First-principles data

Task: estimate the DFT-LDA result for Ag2HfMoF12 (Cmmm, #65) (remark: doubtful: it includes the strain energy of another functional's geometry).
Answer: ΔHf -2.61 eV/atom

Q: What does HSEsol give for LuNbO4 (P2/c)?
A: The theoretical smallest direct gap is 5.177 eV.

Task: estimate the DFT (PBE) result for SrCaTi2O6 (Cmmm, #65) (-1% isotropic strain within the (001) plane).
Answer: theoretical bandgap energy 1.87 eV

As measured, In2Ga3N5 (alloy, P63mc) has a band gap of 2.05 eV (film, optical transmission).
Task: estimate the HSE06 hybrid DFT result for In2Ga3N5 (R3m, #160).
Answer: theoretical smallest direct gap 1.250 eV

Q: What does DFT (PBE) give for PbGe7 (Amm2)?
A: The min. optical phonon freq. at Γ (imag. as negative) is 33.09 1/cm.

Task: estimate the PBE+D3(BJ) result for Ni2SSe (P4mm).
Answer: atomic volume 16.5 Å³ per atom

Q: What does optB88-vdW give for RuCuAl2 (Cmmm, #65) (-1.5% equibiaxial strain in (100), other strain components zero)?
A: The electronic density of states near the Fermi level (within about 0.4 eV) is 0.293 states/eV per atom.

Q: What does DFT (PBE) give for Pb2SSeTe2 (C2/m, #12)?
A: The crystal density is 6.185 g/cc, the mean nearest-neighbour (NN) spacing is 2.797 Å, the unit cell dimension a is 15.29 Å, the cell parameter along the b axis is 7.258 Å, the cell length c is 9.547 Å and the ∠(a, c) of the conventional cell is 127.7 deg.